DFT results

tetragonal Ti5Se4 in I4/m, at 2.5 GPa; r2SCAN meta-GGA; lattice parameter a 9.597 Å; c-axis length 3.466 Å; ρ_calc 5.777 g/cm^3; mean distance to the closest neighbouring atom 2.584 Å; minimum first-shell coordination distance d_min of Se 2.572 Å; first-shell Se bond distance (max.) 2.679 Å
Gd2S3-type Sc2O3 in Pnma; HSE06 hybrid DFT; calculated bandgap energy 4.0 eV [expt.: Sc2O3 (Ia-3): band gap = 5.9 eV (single crystal)]
SnPt2S3Se3 in P3m1; HSE06+D3; calculated minimum direct band gap 1.635 eV
cubic pyrochlore Ca2Ta2O7, +1% strain applied along the [110] axis; PET-OMAD-S (machine-learned potential); average volume per atom 13 Å3/atom [expt.: unstrained Ca2Ta2O7 (Fd-3m): volume = 12.67 Å³/atom (diffraction)]
monoclinic C7H8O in P21; HSE06+BSE; binding energy of the lowest Q = 0 exciton 1.944 eV; excitation energy of the lowest-lying bright excitonic state 4.085 eV; index of refraction at 589 nm (excitons included) 1.865
In2Al5P5Sb2 in R3m; r2SCAN meta-GGA; formation energy per atom -0.4 eV per atom
PuIn3 in P4/mmm, +2.4% biaxial strain in the (001) plane; MS0 (remark: not the ground state); calculated bandgap energy 0.0 eV
tetragonal TiNb2Sn in P42/mmc; vdW-DF3-opt1; DOS within ~0.2 eV of EF 1.564 states/eV per atom
Ba2Cu2HfS5 in C2/m; MS0 (remark: doubtful: it includes the strain energy of another functional's geometry); formation energy per atom -1.5 eV per atom
tetragonal CdHg3Te4 in I-42m, +2% (100) biaxial strain; r2SCAN+rVV10; calculated bandgap energy 0.0 eV
trigonal TiTa3Co7Cu in P3m1; PET-OMat-S (machine-learned potential); bulk elastic modulus 199 GPa
triclinic C6H14Fe2N4O4Te2 in P-1; rVV10; formation energy per atom -0.2 eV per atom
cubic ScAuPd4 in F-43m, in the ErAuPd4 lattice; DFT (PBEsol) (remark: doubtful); DOS within ~0.2 eV of EF 0.647 states/eV per atom
monoclinic Cd6S2SeTe3 in Cm; HSEsol; calculated minimum direct band gap 1.117 eV
Hf4Zr4Mo3WIr4 in P-43m; r2SCAN+SOC; DOS within ~0.4 eV of EF 0.747 states/eV per atom
Ir3CuN in Pm-3m; HSE06 hybrid DFT; formation energy per atom 0.6 eV per atom
orthorhombic SnGe5Pb2 in Pmm2, -0.75% strain applied along the [001] axis; r2SCAN meta-GGA; first-shell Pb bond distance (max.) 2.858 Å; mean transverse normal strain 0.245 %
trigonal CsMgBiCl6 in P312, at 3 GPa; N12; average volume per atom 29 Å3/atom
tetragonal AgIn5 in I4/mcm, at 2 GPa; r2SCAN meta-GGA; change in cell volume -3.713 %
monoclinic NiGe in C2/m, +1.5% (001) biaxial strain; r2SCAN meta-GGA; DOS within ~0.2 eV of EF 0.378 states/eV per atom; elastic strain energy 4.739 meV per atom; direction-averaged in-plane stress σip (positive for tension) 3.770 GPa
tetragonal CaIn2Te4 in I422; HSE06 hybrid DFT; calculated bandgap energy 1.4 eV
rhombohedral GeCrF6 in R-3; DFT (PBEsol); DOS within ~0.2 eV of EF 0.296 states/eV per atom; DOS spin polarization near EF 99.39 %; G_Hill 17.76 GPa; Young's modulus E in the Hill approximation 40.75 GPa; elastic constant C11 37.60 GPa; elastic constant C12 -6.04 GPa
cubic WNi4Al in F-43m; DFT (PBEsol); elastic constant C44 116.9 GPa; Hill-averaged Poisson ratio 0.322; longitudinal wave speed cL in a polycrystal 5.921 km s⁻¹; vt (polycrystal) 3.035 km s⁻¹; elastic Debye temperature θD 445.2 K
Ta3ReS6Se2 in Imm2, +3% biaxial strain in the (010) plane, other dimensions held; r2SCAN+D3(BJ); DOS within ~0.4 eV of EF 0.382 states/eV per atom; elastic strain energy 27.77 meV per atom; direction-averaged in-plane stress σip (positive for tension) 7.150 GPa
rhombohedral TaRh in R-3m; HSE06 hybrid DFT; average volume per atom 16 Å3/atom
monoclinic VNi2Te6 in C2/m; rVV10; DOS within ~0.2 eV of EF 0.571 states/eV per atom; DOS spin polarization near EF 26.91 %; max. atomic spin moment ms 1.676 μ_B
tetragonal PdMn in P4/mmm; HSE06 hybrid DFT (remark: doubtful: it relaxed to a cell whose proportions differ from the given one's by over 8%); vt (polycrystal) 2.485 km s⁻¹; elastic Debye temperature θD 331.9 K
NbAu in P4/mmm; r2SCAN-L; DOS within ~0.2 eV of EF 0.853 states/eV per atom; avg. Fermi velocity vF 5.226 10⁵ m/s
ZrTe2 in R-3m; DFT-LDA; elastic constant C13 16.61 GPa; elastic constant C33 46.82 GPa; elastic constant C44 5.63 GPa; Hill-averaged Poisson ratio 0.310
cubic CrAl in Fd-3m; rMS-RPBEl; max. atomic spin moment ms 2.666 μ_B
rhombohedral Mg2LaTaO6 in R-3; DFT (PBEsol); calculated bandgap energy 4.3 eV
cubic BaMoSe3 in Pm-3m; PET-MAD-S 1.6 (machine-learned potential); lowest zone-center optical phonon frequency (negative if imaginary) 41.96 cm^-1